First-principles data

DFT-HSE06 run on PbHfO3 (P-1), F substituting for O (next to 3 Hf), 1 in 18 finished: calculated largest Eg near the Fermi energy = 3.151 eV, calculated occupied-unoccupied gap = 0.000 eV; vs experiment: undoped PbHfO3 (perovskite, Pbam): band gap = 3.4 eV (optical measurement)
HISS run on SrNiAl2 (Cmcm), (001) slab, 10.7 Å thick film (remark: doubtful: it includes the strain energy of another functional's geometry) finished: surface formation energy = 1.28 J m-2
r2SCAN+D3(BJ)-ATM run on calcium orthostannate (Pbam), Zr_Ca center, substituted fraction x = 1/8 finished: energy of substitution = 1.41 eV
mBJ run on In4SnO8 (C2/m), neutral Va_In center (4-fold site), 26-site supercell (remark: doubtful) finished: calculated largest Eg near the Fermi energy = 2.914 eV
r2SCAN+D3(BJ) run on LaPO4 (P6222), Si substituting for P, 1 in 6 finished: calculated largest Eg near the Fermi energy = 5.350 eV, calculated occupied-unoccupied gap = 0.121 eV; vs experiment: undoped LaPO4 (P21/c): optical gap = 8.0 eV (host exciton creation energy near 10 K)
DFT (LDA) run on SnGe3 (P3m1), neutral Sn_Ge center (site 5 of 6), supercell of 32 atoms, under tin-rich conditions finished: defect formation energy = 0.20 eV
DFT-HSE06 run on Ti2Ta2C3 (C2/m), (001) slab, 10.4 Å thick film (remark: doubtful: it includes the strain energy of another functional's geometry) finished: surface formation energy = 2.41 J m-2
TM run on VSnS4 (Imma) finished: DOS within ~0.4 eV of EF = 0.460 states/eV per atom, spin polarization P close to the Fermi level = 73.65 %, maximum local spin moment = 1.123 μ_B
DFT-r2SCAN run on MgPt4Pd4 (I4/mmm), (100) slab, 8.3 Å thick film finished: work function = 4.95 eV
DFT-PBEsol run on Fr2TaCl6 (Fm-3m), (111) slab, 12.0 Å thick film finished: surface formation energy = 0.07 J m-2
r2SCAN+rVV10+SOC run on Cd3SeTe2 (P-4m2), S_Te center (site 2 of 3), substituted fraction x = 1/8 (remark: doubtful: it includes the strain energy of another functional's geometry) finished: energy of substitution = -0.57 eV
PET-MAD-S 1.6 (machine-learned potential) run on Tl2WCl4Br2 (C2/m), neutral Cl-on-Br antisite, 36-atom cell, from the pure elements finished: defect formation energy = -0.38 eV